Simulation summary

Hf3Au6Zn2Ga in Immm by OFR2 → density of states within about 0.4 eV of the Fermi level 0.330 states/eV per atom
tetragonal Cd2AsI in #122 by PET-MAD-S 1.6 (machine-learned potential) → shear modulus (Hill average) 10.37 GPa, Young's modulus (Hill average) 27.87 GPa, elastic constant C11 35.89 GPa, elastic constant C12 25.05 GPa, elastic constant C13 25.61 GPa, elastic constant C33 45.12 GPa
HfCuAg3Zn in R3m by PBEsol (remark: without LO-TO splitting) → highest zone-center phonon frequency 319 cm-1
trigonal lanthanum oxyselenide in #164 by PBEsol → volume 20.1 Å³/atom; vs experiment: volume 20.44 Å³/atom (diffraction)
rhombohedral Sr-Pt-Al compound Sr2PtAl in #160 by HISS → bulk modulus 25 GPa
Na2Te5 in C2/m by r2SCAN (remark: without LO-TO splitting) → highest zone-center phonon frequency 172 cm-1
Hf2WPd in P4/mmm, +1.5% uniaxial strain along [110] by PBEsol → volume 17.9 Å³/atom
orthorhombic yttrium silver germanide Y2AgGe in #38 by r2SCAN+rVV10 → density of states within about 0.2 eV of the Fermi level 0.582 states/eV per atom, mean Fermi velocity 3.013 10⁵ m/s
hexagonal molybdenum phosphide by PET-OMat-S (machine-learned potential) (remark: without LO-TO splitting) → highest zone-center phonon frequency 403 cm-1; vs experiment: highest zone-centre phonon 409 cm⁻¹ (single crystal, Raman at room temperature)
ScAlCO in P63mc, +1.6% uniaxial strain along [1-100], other dimensions held by WC → computed smallest direct gap 2.201 eV
monoclinic PbGe2Te3 in #8, biaxially strained by +2% in the (001) plane by HSE06 → computed smallest direct gap 1.216 eV
monoclinic Ba-Sr-Au-Sn compound Ba3SrAu4Sn2 in #5 by SevenNet-l3i5 (machine-learned potential) → volume 31.4 Å³/atom
trigonal Mo-Ru-Ni compound Mo2Ru3Ni in #156, applied [11-20]–[1-100] shear of +2.25% by PET-OMat-S (machine-learned potential) (remark: without LO-TO splitting) → highest zone-center phonon frequency 244 cm-1
rhombohedral Al4InP3Sb2 in #160 by PBEsol → hole mass (harmonic mean over directions) 0.225 m_e, shear modulus (Hill average) 34.21 GPa, Young's modulus (Hill average) 87.53 GPa, elastic constant C11 117.3 GPa, elastic constant C12 42.06 GPa
orthorhombic Nb-W compound NbW3 in #71, under 6 GPa by PBEsol → volume 15.7 Å³/atom
orthorhombic radium copper chloride RaCu2Cl6 in #71 by HSE06 (remark: doubtful: it relaxed to a cell whose proportions differ from the given one's by over 8%) → computed band gap 0.00 eV
rhombohedral copper tantalum oxide CuTaO3 in #167 by PBEsol+U → volume 11.0 Å³/atom
tetragonal Fe-Pt-Ni compound FePt2Ni in #123, +1% equibiaxial strain in (001), other strain components zero by HSE06 → computed band gap 0.00 eV
tetragonal yttrium zirconium phosphide Y2ZrP3 in #139, biaxially strained by +1% in the (001) plane by PET-OMat-S (machine-learned potential) → lowest optical phonon at the zone centre (negative if imaginary) 101.4 cm⁻¹
monoclinic Ga2MgS2Te2 in #5 by r2SCAN → mean distance from S to its 3 nearest neighbours 2.376 Å
K2PtC2 in P-3m1 by PBEsol → volume 23.2 Å³/atom
InGaSe2 in R3m by LDA → density of states within about 0.2 eV of the Fermi level 0.284 states/eV per atom, mean Fermi velocity 7.190 10⁵ m/s
2H-indium(III) arsenide, +2% [11-20] uniaxial strain, lateral dimensions fixed by PET-MAD-S 1.6 (machine-learned potential) → energy relative to the unstrained cell 3.288 meV/atom, uniaxial stress, positive in tension 1.837 GPa
monoclinic Ca4H6BrCl in #12, biaxially strained by -0.75% in the (010) plane by r2SCAN → lattice constant a 14.90 Å, lattice constant b 3.882 Å, lattice constant c 6.657 Å, density 2.716 g/cm³, mean distance to the nearest neighbour 2.397 Å, shortest distance from Ca to its first shell of neighbours 2.216 Å